DFT results

formula, space group, system, measured, functional, remark, result
In3Al2P4Sb, R3m, -, -, LDA, doubtful: it includes the strain energy of another functional's geometry, formation energy per atom -0.24 eV/atom
Si4C3Ge, Pmm2, at 6 GPa, -, r2SCAN, -, a 3.079 angstrom; b-axis lattice constant 6.689 angstrom; lattice constant c 4.625 angstrom; density ρ 3.853 g/cm3; average nearest-neighbor distance 1.938 angstrom; shortest Ge nearest-neighbour distance 2.278 angstrom
KRhSe2, R3m, -, -, r2SCANh, -, calculated minimum direct band gap 1.887 eV
Mn3Ni, Pm-3m, -, -, GAM, "doubtful: a missing or small moment may come from starting with too little spin, or none", mean density of states in a window of roughly ±0.2 eV centred on E_F 1.441 states/eV per atom
FeCo2Rh, I-4m2, at 4 GPa, -, PBEsol, without LO-TO splitting, ω_max(Γ) 272 cm-1
Sc3WRu4, P4/mmm, -, -, optB86b-vdW, -, mean density of states in a window of roughly ±0.2 eV centred on E_F 0.463 states/eV per atom
MgAgCuIn, F-43m, -, -, OFR2, -, formation energy per atom -0.09 eV/atom
cubic LaFeO3, Pm-3m, -, "LaFeO3 (Pnma): formation enthalpy = -1351 kJ/mol, or -2.801 eV/atom (compiled experimental thermochemistry)", r2SCAN, -, formation energy per atom -2.67 eV/atom
CsNa2P, R-3m, -, -, HSE06, -, calculated minimum direct band gap 0.821 eV
LaMnPb, P4/nmm, -, -, WC, not the ground state, calculated bandgap energy 0.00 eV
ScRh2Si2, I4/mmm, -, -, SevenNet-0 (machine-learned potential), -, G_Hill 36.98 GPa; Young's modulus E in the Hill approximation 102.9 GPa; stiffness matrix element C11 201.8 GPa; stiffness matrix element C12 138.8 GPa; stiffness matrix element C13 124.9 GPa; stiffness matrix element C33 241.1 GPa
CaTe, P6_3/mmc, "at 1.5 GPa, starting from the NiAs-type structure", CaTe (Fm-3m) at ambient pressure: volume = 31.93 Å³/atom (diffraction), r2SCAN, -, average volume per atom 31.7 Å³/atom